Simulation summary

Q: What does HSE06 hybrid DFT give for MgCd4Zn3O8 (space group P3m1)?
A: The computed maximum bandgap in the neighbourhood of the Fermi energy is 1.047 eV and the computed energy separation between the highest filled and lowest empty states is 1.047 eV.

Q: What does DD-r2SCANH give for the neutral Ti vacancy (site 2 of 2) in Ti2HfSiO8 (space group #3) (24 atoms/cell) (remark: doubtful)?
A: The computed maximum bandgap in the neighbourhood of the Fermi energy is 2.286 eV.

Q: What does HSE06 hybrid DFT give for HgMgTe2 (space group #156)?
A: The computed maximum bandgap in the neighbourhood of the Fermi energy is 0.975 eV and the computed energy separation between the highest filled and lowest empty states is 0.975 eV.

Task: estimate the vdW-DF-cx result for an Ag dopant on a Ti site in ilmenite-type TiZnO3 (substitution level 1/8).
Answer: computed maximum bandgap in the neighbourhood of the Fermi energy 2.023 eV and computed energy separation between the highest filled and lowest empty states 0.000 eV
Measurements on undoped TiZnO3 (R-3) find a band gap of 3.06 eV.

Task: estimate the r2SCAN+D3(BJ)+SOC result for AuLiP2 (space group #12).
Answer: computed maximum bandgap in the neighbourhood of the Fermi energy 0.433 eV and computed energy separation between the highest filled and lowest empty states 0.433 eV

Task: estimate the DD-RSH-CAM result for a neutral H vacancy in K2CdAsH (space group P21/m) (30-atom cell).
Answer: computed maximum bandgap in the neighbourhood of the Fermi energy 1.078 eV, computed energy separation between the highest filled and lowest empty states 1.078 eV and total spin magnetic moment of the cell 1 Bohr magnetons

Q: What does r2SCAN+D3(BJ)-ATM give for an In dopant on a Mg site (site 2 of 2) in Zn5Mg3O8 (space group #42) (substitution level 1/6)?
A: The computed maximum bandgap in the neighbourhood of the Fermi energy is 1.528 eV and the computed energy separation between the highest filled and lowest empty states is 0.000 eV.

Q: What does DD-RSH-CAM give for the neutral P vacancy (site 4 of 5) in GaIn5P5As (space group #25) (24 atoms/cell) (remark: doubtful: the run may have ended in a false, metastable or unconverged electronic or spin state)?
A: The computed maximum bandgap in the neighbourhood of the Fermi energy is 0.473 eV, the total spin magnetic moment of the cell is 0.250 Bohr magnetons and the maximum atom-resolved spin moment is 0.040 Bohr magnetons.

Q: What does r2SCAN meta-GGA give for a Zn dopant on a Ge site (4-fold site) in Ge3N4 (space group #141) (substitution level 1/12) (remark: doubtful: the moment doesn't fit the electron count, so bands are partly filled on this k-mesh)?
A: The computed maximum bandgap in the neighbourhood of the Fermi energy is 2.188 eV and the computed energy separation between the highest filled and lowest empty states is 0.000 eV.

Q: What does DFT-LDA give for PtSi3P2 (space group #1)?
A: The computed maximum bandgap in the neighbourhood of the Fermi energy is 0.440 eV and the computed energy separation between the highest filled and lowest empty states is 0.440 eV.

Task: estimate the HSE06 hybrid DFT result for WTiO4 (space group P21).
Answer: computed maximum bandgap in the neighbourhood of the Fermi energy 2.621 eV and computed energy separation between the highest filled and lowest empty states 0.515 eV

Task: estimate the HISS result for Pb4SnS4Se (space group C2/m).
Answer: computed maximum bandgap in the neighbourhood of the Fermi energy 0.715 eV and computed energy separation between the highest filled and lowest empty states 0.715 eV

Q: What does DD-PBE0 give for Sn substituting for P in MgZnSi2P4 (space group I-4) (1 in 16) (remark: doubtful: the run may have ended in a false, metastable or unconverged electronic or spin state)?
A: The computed maximum bandgap in the neighbourhood of the Fermi energy is 0.424 eV, the computed energy separation between the highest filled and lowest empty states is 0.000 eV, the total spin magnetic moment of the cell is 0.500 Bohr magnetons and the maximum atom-resolved spin moment is 0.100 Bohr magnetons.

Q: What does r2SCAN+rVV10 give for a neutral Cl vacancy (site 1 of 3) in TlMo2O2Cl7 (space group Pmmn) (24-atom cell)?
A: The computed maximum bandgap in the neighbourhood of the Fermi energy is 0.716 eV and the computed energy separation between the highest filled and lowest empty states is 0.108 eV.

Task: estimate the DFT-LDA result for a C dopant on an O site (4-fold site) in CaIrO3-type MgGeO3 (substitution level 1/30) (remark: doubtful).
Answer: computed maximum bandgap in the neighbourhood of the Fermi energy 1.138 eV
In experiments on undoped MgGeO3 (Pbca), the optical gap is 5.68 eV (polycrystal, 295 K, diffuse reflectance).

Q: What does HSE06 hybrid DFT give for a Ga dopant on a Si site in monoclinic Sr2SiO4 (substitution level 1/4)?
A: The computed maximum bandgap in the neighbourhood of the Fermi energy is 3.572 eV, the computed energy separation between the highest filled and lowest empty states is 2.193 eV, the total spin magnetic moment of the cell is 1 Bohr magnetons and the maximum atom-resolved spin moment is 0.550 Bohr magnetons.